Computed values

With DFT-PBEsol, we obtain for a neutral Cl vacancy (site 1 of 3) in Na6Cl5Br [C2/m] (36-atom cell) a calculated widest band gap in the vicinity of the Fermi level of 3.400 eV and a calculated ε(lowest unoccupied) − ε(highest occupied) of 0.249 eV.
Calculations on CuAu-type CuInSe2 with B3LYP yield a calculated widest band gap in the vicinity of the Fermi level of 0.937 eV and a calculated ε(lowest unoccupied) − ε(highest occupied) of 0.937 eV. Experimentally, CuInSe2 (chalcopyrite, I-42d) has a band gap of 1.04 eV.
With HSEsol, we obtain for a neutral Te vacancy (site 3 of 7) in GeBi3SbTe7 [P3m1] (36-atom cell) a calculated widest band gap in the vicinity of the Fermi level of 0.415 eV and a calculated ε(lowest unoccupied) − ε(highest occupied) of 0.415 eV.
With HSE06@PBE, we obtain for HPbOCl [Pnma] a calculated widest band gap in the vicinity of the Fermi level of 4.332 eV and a calculated ε(lowest unoccupied) − ε(highest occupied) of 4.332 eV.
Calculations on neutral antisite sulfur on the copper sublattice (S_Cu) in orthorhombic Cu2 O4 S1 [Fddd] (28-atom host supercell) with rVV10 yield a calculated widest band gap in the vicinity of the Fermi level of 1.065 eV and a calculated ε(lowest unoccupied) − ε(highest occupied) of 0.074 eV.
With HSEsol, we obtain for Al3V3N8 [R3] a calculated widest band gap in the vicinity of the Fermi level of 1.066 eV and a calculated ε(lowest unoccupied) − ε(highest occupied) of 1.066 eV.
Calculations on neutral antisite sulfur on the selenium sublattice (S_Se) in trigonal Cd3 S2 Se1 [P3m1] (24-atom host supercell) with DFT-PBE yield a calculated widest band gap in the vicinity of the Fermi level of 0.737 eV and a calculated ε(lowest unoccupied) − ε(highest occupied) of 0.737 eV.
Calculations on a neutral rubidium vacancy (V_Rb) (8-fold site) in tetragonal Hf2 O5 Rb2 [P4/mmm] (36-atom host supercell) with DFT-PBEsol (remark: doubtful: the moment doesn't fit the electron count, so bands are partly filled on this k-mesh) yield a calculated widest band gap in the vicinity of the Fermi level of 2.376 eV and a calculated ε(lowest unoccupied) − ε(highest occupied) of 0.000 eV.
Calculations on a neutral Si vacancy (site 1 of 2) in HfZrSi2O8 [I-4m2] (36-atom cell) with PBE0 yield a calculated widest band gap in the vicinity of the Fermi level of 3.587 eV, a calculated ε(lowest unoccupied) − ε(highest occupied) of 0.542 eV, a total spin magnetic moment of the cell of 4 Bohr magnetons and a max. atomic spin moment ms of 0.868 Bohr magnetons.
Calculations on B substituting for Si (site 5 of 5) in SiSn [Cm] (1 in 15) with DFT-r2SCAN yield a calculated widest band gap in the vicinity of the Fermi level of 0.663 eV and a calculated ε(lowest unoccupied) − ε(highest occupied) of 0.000 eV.
With PBE+D3(BJ), we obtain for rhombohedral O3 Si1 Zn1 [R32] a calculated widest band gap in the vicinity of the Fermi level of 3.305 eV and a calculated ε(lowest unoccupied) − ε(highest occupied) of 3.305 eV.
Calculations on neutral antisite molybdenum on the tungsten sublattice (Mo_W) (site 2 of 2) in hexagonal ordered W0.75Mo0.25S2 [P-6m2] (48-atom host supercell) with PBE0@PBE yield a calculated widest band gap in the vicinity of the Fermi level of 2.055 eV and a calculated ε(lowest unoccupied) − ε(highest occupied) of 2.055 eV. Measurements on W0.75Mo0.25S2 (alloy, P63/mmc) find a band gap of 2.27 eV (1 layer, 300 K, scanning tunnelling spectroscopy).
Calculations on trigonal ordered Ga0.5Al0.5As [P3m1] (-0.8% biaxial strain in the (0001) plane) with DFT-PBEsol yield a calculated widest band gap in the vicinity of the Fermi level of 0.786 eV and a calculated ε(lowest unoccupied) − ε(highest occupied) of 0.786 eV.
With HSE06@PBE, we obtain for neutral antisite tellurium on the selenium sublattice (Te_Se) (site 2 of 3) in monoclinic ordered GeSe0.5Te0.5 [Cm] (36-atom host supercell) (remark: doubtful: the step to a band edge, which was taken from another method's bands, may not hold here) a calculated widest band gap in the vicinity of the Fermi level of 0.684 eV and a calculated ε(lowest unoccupied) − ε(highest occupied) of 0.684 eV.
With DFT-r2SCAN, we obtain for aluminum on the gallium site (Al_Ga) in rhombohedral ordered Sc0.8Ga0.2N [R-3m] (1 out of 4) a calculated widest band gap in the vicinity of the Fermi level of 0.678 eV and a calculated ε(lowest unoccupied) − ε(highest occupied) of 0.678 eV.
With DFT-PBEsol, we obtain for monoclinic Ga1 O3 Sc1 [C2/m] a calculated widest band gap in the vicinity of the Fermi level of 3.434 eV and a calculated ε(lowest unoccupied) − ε(highest occupied) of 3.434 eV.
Calculations on a neutral titanium vacancy (V_Ti) in orthorhombic Ge1 O4 Ti1 [Cmmm] (24-atom host supercell) with DFT-PBEsol (remark: doubtful: the moment doesn't fit the electron count, so bands are partly filled on this k-mesh) yield a calculated widest band gap in the vicinity of the Fermi level of 2.188 eV and a calculated ε(lowest unoccupied) − ε(highest occupied) of 0.000 eV.
Calculations on zinc on the gallium site (Zn_Ga) in cubic ordered In0.25Ga0.75As [P-43m] (1 out of 12) with AM05 yield a calculated widest band gap in the vicinity of the Fermi level of 0.282 eV and a calculated ε(lowest unoccupied) − ε(highest occupied) of 0.000 eV. Experiment gives In0.25Ga0.75As (alloy, F-43m) a band gap of 1.18 eV (film, strained on GaAs, optical measurement).
With rSCAN, we obtain for tetragonal B2 N1 P1 [P-4m2] a calculated widest band gap in the vicinity of the Fermi level of 0.698 eV and a calculated ε(lowest unoccupied) − ε(highest occupied) of 0.698 eV.
With DFT-PBEsol, we obtain for wollastonite (CaSiO3) [P-1] a calculated widest band gap in the vicinity of the Fermi level of 4.819 eV and a calculated ε(lowest unoccupied) − ε(highest occupied) of 4.819 eV.
Calculations on a neutral titanium vacancy (V_Ti) in orthorhombic O4 Si1 Ti1 [Cmmm] (24-atom host supercell) with DFT-PBE (remark: doubtful: the moment doesn't fit the electron count, so bands are partly filled on this k-mesh) yield a calculated widest band gap in the vicinity of the Fermi level of 2.148 eV and a calculated ε(lowest unoccupied) − ε(highest occupied) of 0.000 eV.
With PBE0@PBE, we obtain for orthorhombic Al3 As2 Sb1 [Imm2] a calculated widest band gap in the vicinity of the Fermi level of 2.284 eV and a calculated ε(lowest unoccupied) − ε(highest occupied) of 2.284 eV.
Calculations on a neutral Li interstitial in HfGeO4 [Cmmm] (24-atom cell) with DFT-PBE yield a calculated widest band gap in the vicinity of the Fermi level of 1.714 eV and a calculated ε(lowest unoccupied) − ε(highest occupied) of 0.000 eV.
Calculations on Ga3P2As [Imm2] with rSCAN yield a calculated widest band gap in the vicinity of the Fermi level of 1.788 eV and a calculated ε(lowest unoccupied) − ε(highest occupied) of 1.788 eV.